DFT results

Compound & Space group & System & Functional & Remark & Result & experiment \\
\hline
Tl2F5 & C2/c & - & r2SCAN & - & ΔH$_{f}$ -2.0 eV atom⁻¹ & - \\
pre-perovskite PbTiO3 & I4/m & - & r2SCAN+U & - & total magnetic moment per atom 0.0 μB per atom & - \\
realgar (As4S4) & P21/c & P on S's site & r2SCAN+rVV10, against HSE06's band edges & - & depth ΔE of the deepest defect level from the closer of E$_{c}$ and E$_{v}$ 0.80 eV; position of the defect's donor level below E$_{CBM}$ 1.70 eV; acceptor level above the VBM 0.80 eV; classical carrier capture barrier ΔE$_{b}$ 0.47 eV; acceptor-related photoluminescence band maximum ħω_max 0.97 eV & - \\
tetragonal Ag$_{2}$InGaTe$_{4}$ & I$\bar{4}$ & - & HSE06 & - & calculated smallest direct band-gap energy E$_{g}$,dir 1.12 eV; calculated E$_{g}$ (with SOC) 0.89 eV & AgGa0.5In0.5Te2 (alloy, I-42d): band gap = 1.12 eV (film, 295 K, optical absorption edge), band gap = 1.16 eV (film, 295 K, optical absorption edge) \\
monoclinic Cu$_{2}$GeO$_{3}$ & Cc & Sc$_{Ge}$ center & the study of a defect (r2SCAN, against HSE06's band edges, with one trapped carrier's self-interaction removed) & - & formation energy of the defect with the Fermi level at mid-gap, under growth conditions that favour it 0.59 eV & - \\
GdBr2Cl & C2/m, no. 12 & - & r2SCAN+rVV10 & - & density 4.27 g/cm³; formation energy with respect to competing phases 44 meV per atom; cohesive energy of the solid 4.41 eV atom⁻¹ & - \\
BaY2O4 & Pnma & - & r2SCAN for the defects, against the other code's G0W0 band edges & - & Fermi-level limit for hole doping measured upward from the one-shot GW valence band top 1.17 eV; n-type Fermi-level limit below the G₀W₀ conduction band edge 0.30 eV & - \\
ZnAl2S4 & I-4 & - & DD-r2SCANH with spin-orbit coupling & - & calculated electronic band gap 5.0 eV & ZnAl2S4 (layered hexagonal): band gap = 4.36 eV \\
monoclinic Mg$_{2}$Ge$_{2}$As$_{3}$P & C2 & - & DD-RSH-CAM with spin-orbit coupling & - & calculated electronic band gap 1.9 eV & - \\
orthorhombic TbAgIn$_{2}$ & Cmcm & H$_{i}$ center & r2SCAN & 4f moments left out & binding energy of a single interstitial H atom -0.04 eV; volume occupied by a single inserted H atom 4.2 Å3; Δμ$_{tot}$ of the cell upon incorporation of a single H atom 0.00 μB & - \\
hexagonal Ir$_{2}$B$_{3}$ & P6$_{3}$/mmc & - & r2SCAN & - & total magnetic moment per atom 0.0 μB per atom & - \\
trigonal Ca$_{2}$(O$_{2}$)F$_{2}$ & P$\bar{3}$m1 & - & HSE06 & - & calculated smallest direct band-gap energy E$_{g}$,dir 5.55 eV & - \\